ScSn2TaO6 [Amm2]
functional: DFT (PBEsol)
static dielectric constant: 40.1

BeCdZn3Se5 [Imm2]
functional: DFT (r2SCAN)
static dielectric constant: 9.5

RbLiGeF6 [P312]
functional: DFT (r2SCAN)
static dielectric constant: 4.8

ordered BaS0.5Se0.5 [P4/mmm]
functional: DFT (PBEsol)
static dielectric constant: 15.1

MgZn4S4Se [R3m], +1% biaxial strain in the (0001) plane
functional: DFT (r2SCAN)
static dielectric constant: 8.5

Cs2Li2Cd2Te3Se [C2]
functional: DFT (PBEsol)
static dielectric constant: 11.0

BeZn3Se4 [P-4m2]
functional: r2SCAN+D3(BJ)
static dielectric constant: 8.9

BaSiF6 [Fm-3m]
functional: r2SCAN+D4
static dielectric constant: 4.4

Mg2SnSiN4 [I-42m], -3% uniaxial strain along [100]
functional: r2SCAN+D3(BJ)
static dielectric constant: 8.8

NaClF2 [R-3m]
functional: DFT (PBEsol)
static dielectric constant: 7.2

Rb2YSbTe4 [P2/m]
functional: DFT (PBEsol)
static dielectric constant: 22.3

MgHgZn2Te2Se2 [C2]
functional: DFT (r2SCAN)
static dielectric constant: 11.6

TiO2 [Pna2_1], +1% uniaxial strain along [010]
functional: DFT (PBEsol)
static dielectric constant: 7.2
measured: unstrained TiO2 (rutile, P42/mnm): static permittivity 173 (single crystal, along the principal crystal axis)

LuScAs2O8 [I-4m2], +3% shear strain between [001] and [100]
functional: DFT (PBEsol)
static dielectric constant: 12.2

C [Fd-3m]
functional: r2SCAN+D4
static dielectric constant: 5.8
measured: static permittivity 5.7 (diamond, CVD)

HP-Bi2O3
functional: DFT (r2SCAN)
static dielectric constant: 39.0
measured: Bi2O3 (P21/c): static permittivity 18.2 (298 K, at 2 MHz)

SrAs2Sc2O7 [R32]
functional: DFT (PBEsol)
static dielectric constant: 7.6

Li2BaTiO4 [I-42m]
functional: DFT (PBEsol)
static dielectric constant: 11.4

SrZrBi2O8 [C2/m]
functional: DFT (r2SCAN)
remark: doubtful
static dielectric constant: 26.7

PbGe2F6 [C2/m]
functional: DFT (r2SCAN)
static dielectric constant: 16.6

CsRb2As [Fm-3m]
functional: SG4
remark: doubtful
static dielectric constant: 24.6

tetragonal GeO2
functional: DFT (PBEsol)
static dielectric constant: 14.1
measured: static permittivity 14.5 (single crystal, in the basal plane, infrared reflectance)

Ba2TlTaO6 [Fm-3m], on the lattice of Ra2TlTaO6
functional: DFT (PBEsol)
static dielectric constant: 80.1

Ca2TaN3 [C2/c]
functional: DFT (PBEsol)
static dielectric constant: 31.5